DFT results

AgCuS (silver copper sulfide) [Cmcm], ε_biax = -2% in the (001) plane by r2SCAN (remark: without LO-TO splitting) → highest phonon wavenumber at q = 0 (without LO–TO splitting) 313 1/cm
Pb3O4 (red lead) [Pbam], ε_biax = +0.5% in the (001) plane by HSE06 → volume 17.6 Å³ per atom [measured: unstrained Pb3O4 (P42/mbc): volume 18.20 Å³/atom (293 K, diffraction)]
In3Ni5 [Cmmm] by PBEsol (remark: without LO-TO splitting) → highest phonon wavenumber at q = 0 (without LO–TO splitting) 241 1/cm
V5Se2 [I4/mmm] by PBEsol+DMFT → largest persistent d-electron local moment in the paramagnet 0.283 μB, instantaneous d-shell moment (maximum over sites) 1.905 μB, quasiparticle mass enhancement factor m*/mb 1.310
Ge5Si5C2 [Cm], +2.4% uniaxial strain parallel to [010] by BLYP → DOS near EF (about ±0.4 eV) 0.108 states/eV per atom
V3PdN [Pm-3m] by LDA → volume 11.6 Å³ per atom
ZrTeSe [P-3m1] by r2SCAN+D3(BJ) → ΔEf -1.31 eV/atom
Ba2Cs2STe2 [C2/m], same cell size and shape as Cs2Pb2STe2 by CAM-B3LYP → calculated energy gap 5.44 eV
PSnF7 [P-1] by LDA (remark: doubtful) → harmonic mean of the directional hole effective masses 3.211 m0
Zr6RuRh [I4/mmm] by PBEsol → volume 19.4 Å³ per atom
LiSrAs [P6_3/mmc] by PET-OMAD-S (machine-learned potential) → elastic stiffness constant C44 34.98 GPa, Poisson's ratio (Voigt–Reuss–Hill average) 0.178, longitudinal wave velocity of the polycrystalline aggregate 4.531 km s⁻¹, aggregate shear-wave velocity VS 2.836 km s⁻¹, Debye temperature from elastic constants 326.7 K
A15 Cr3Ge, +1% uniaxial strain parallel to [111] by r2SCAN → lattice constant a 4.546 Å, mass per unit volume 8.082 g/cm3, average nearest-neighbor distance ⟨dNN⟩ 2.338 Å, minimum first-shell coordination distance d_min of Ge 2.534 Å, longest Ge–X distance (X = first-shell neighbor) 2.548 Å, mean transverse strain ε_trans -0.269 % [measured: unstrained Cr3Ge (cubic, Pm-3n): density 7.68 g/cm³ (theoretical); unstrained Cr3Ge (β-W type, Pm-3n): a = 4.614 Å]
Ga2La [P6/mmm], -2% uniaxial strain parallel to [1-100] by HSE06 → calculated energy gap 0.00 eV [measured: unstrained Ga2La (P6/mmm): band gap 0 eV (a metal, no gap)]
Tl2BaSe2O8 [R-3m] by HSE06 (remark: doubtful) → harmonic mean of the directional hole effective masses 2.720 m0
AuVS2 [R-3m], at 20 GPa by r2SCAN → lattice constant a 3.009 Å, c-axis lattice parameter 22.41 Å, mass per unit volume 8.846 g/cm3, average nearest-neighbor distance ⟨dNN⟩ 2.269 Å, minimum first-shell coordination distance d_min of V 2.264 Å, longest V–X distance (X = first-shell neighbor) 2.264 Å
PtTeSe [P-3m1] by rev-vdW-DF2 → mass per unit volume 9.769 g/cm3, average nearest-neighbor distance ⟨dNN⟩ 2.629 Å, lattice constant a 3.936 Å, c-axis lattice parameter 20.36 Å, average Pt-site bond length (6 nearest neighbors) 2.634 Å
Ti3NbC2N2 [R3m], -1.5% uniaxial strain along [11-20] by PET-OMat-S (machine-learned potential) → strain energy 2.696 meV/atom, uniaxial stress σ (positive in tension) -5.692 GPa
VHf3S8 [R-3m] by rev-vdW-DF2+SOC → maximum on-site orbital magnetic moment (absolute value) 0.026 μB
Al2CuIr2MnZr2 [P-4m2] by MACE-MPA-0 (machine-learned potential) → elastic stiffness constant C44 62.70 GPa, Poisson's ratio (Voigt–Reuss–Hill average) 0.357, longitudinal wave velocity of the polycrystalline aggregate 4.712 km s⁻¹, aggregate shear-wave velocity VS 2.220 km s⁻¹, Debye temperature from elastic constants 296.8 K
Cr3Fe5 [Cmmm] by PET-OMat-S (machine-learned potential) → bulk modulus K 115 GPa
InAu5 [P-62m] by LDA → DOS near EF (about ±0.2 eV) 0.295 states/eV per atom
ferroelectric orthorhombic hafnium oxide, -0.75% uniaxial strain parallel to [001] by HLE16 → electron effective mass 1.58 m0
Pd6Fe2V [Fmmm], -3% uniaxial strain parallel to [001] by r2SCAN (remark: doubtful) → net spin moment 0.62 μB per atom
Sn2PbSrO6 [I-42m], ε_biax = +3% in the (100) plane by r2SCAN → harmonic mean of the directional hole effective masses 1.230 m0, median optical transition energy E_med 7.259 eV, mean in-plane normal stress in the tension-positive convention 8.021 GPa
NiAl3Zr2 [R-3m] by r2SCAN → ΔEf -0.63 eV/atom
ScMnGe [Pnma] by MVS → DOS near EF (about ±0.4 eV) 0.643 states/eV per atom, maximum site-projected spin moment 3.463 μB
BiMgKBr6 [P312], under an applied pressure of 3 GPa by HSE06 → calculated energy gap 4.26 eV
Al2RuTi2 [R3m] by EV93 → DOS near EF (about ±0.2 eV) 0.713 states/eV per atom
HfSeTe [I2_12_12_1] by HSE06 → calculated minimum direct energy gap 2.363 eV
AgZnCdTlS4 [C2] by HSE06 → volume 24.1 Å³ per atom
Cu3Nb [Fm-3m] by PET-MAD-S 1.6 (machine-learned potential) → bulk modulus K 164 GPa
Sb2S2Se [Immm] by PET-OMat-S (machine-learned potential) → volume 28.3 Å³ per atom